First-principles data

| formula | symmetry | measured | theory | V/N [Å³/atom] |
|---|---|---|---|---|
| In₆Se₅S | #8 | - | r2SCAN+D3(BJ) | 29.1 |
| Nb6AlSn | Pm-3 | - | DFT-r2SCAN | 18.0 |
| MnW₃ | #225 | - | SevenNet-0 (machine-learned potential) | 15.4 |
| tetragonal BaPbO₃ | - | BaPbO3 (C2/m): volume = 15.47 Å³/atom (diffraction) | DFT-PBE | 16.5 |
| BaSr₄O₅ | #71 | - | MACE-MPA-0+D3(BJ) (machine-learned potential) | 17.9 |
| PtGe₂ | #58 | volume = 17.39 Å³/atom (diffraction) | PET-OMAD-S (machine-learned potential) | 17.4 |
| WC-type MoP | - | volume = 14.35 Å³/atom (diffraction) | SevenNet-0 (machine-learned potential) | 14.6 |
| AlGaPAs | #6 | - | GFN1-xTB (tight binding) | 22.2 |
| Ca₃SiGe₅ | #146 | - | DFT-PBE | 23.4 |
| AlGa₃PAs₂Sb | #8 | - | DFT-PBEsol | 23.4 |
| WMoN2 | Pmm2 | - | PET-OMAD-S (machine-learned potential) | 10.0 |
| tetragonal ZrO₂ | - | volume = 11.13 Å³/atom (diffraction) | revPBE | 11.8 |
| IrPtSi₂ | #31 | - | PET-OMat-S (machine-learned potential) | 14.9 |
| W₅Mo₂ | #69 | - | PET-OMAD-S (machine-learned potential) | 15.6 |
| hexagonal graphite (C) | - | volume = 8.82 Å³/atom (diffraction) | rev-vdW-DF2 | 8.7 |
| eta carbide (Fe₂C) | - | - | CHGNet 0.3.0 (machine-learned potential) | 9.6 |